Task: estimate the PET-OMat-S (machine-learned potential) result for cobalt(II) chromite (space group F4̄3m) (-2.25% biaxial strain in the (111) plane).
Answer: average volume per atom 11 Å3/atom
Experiment gives unstrained CoCr2O4 (Fd-3m) a volume of 10.34 Å³/atom (diffraction).

Q: What does r²SCAN give for In₆Se₇ (space group P2₁/m) (+0.8% biaxial strain in the (001) plane)?
A: The ΔE vs. the undeformed cell is 0.735 meV per atom and the half-trace of the in-plane stress tensor (compression negative) is 0.590 GPa.

Q: What does PET-MAD-S 1.6+D3(BJ) (machine-learned potential) give for Rb₂PdC₂ (space group P3̄m1) (-0.75% biaxial strain in the (0001) plane)?
A: The ΔE vs. the undeformed cell is 0.570 meV per atom and the half-trace of the in-plane stress tensor (compression negative) is -0.490 GPa.

Q: What does r²SCAN give for KBiTe₂ (space group R3̄m)?
A: The enthalpy of formation is -0.7 eV/atom.

Q: What does PET-OMat-S (machine-learned potential) give for AuCo2BiO4 (space group C2/m)?
A: The wavenumber of the lowest-lying optical phonon at the Brillouin zone centre (negative if imaginary) is 54.17 cm⁻¹.

Task: estimate the GGA-PBE result for ZrC (space group Fm-3m) (on the lattice of TaC).
Answer: mean nearest-neighbour (NN) spacing 2.237 Å and avg. NN distance at the Zr site (6 neighbors) 2.237 Å

Task: estimate the MACE-MPA-0 (machine-learned potential) result for mercuric phosphide (space group Pn3̄m).
Answer: polycrystalline longitudinal sound velocity 2.753 km s⁻¹, transverse acoustic velocity vT in polycrystalline form 1.200 km s⁻¹ and elastic Debye temperature θD 136.9 K

Task: estimate the r²SCAN result for Ti₄Pt₃NiGe₄ (space group R3m) (+1.5% biaxial strain in the (0001) plane).
Answer: average volume per atom 17 Å3/atom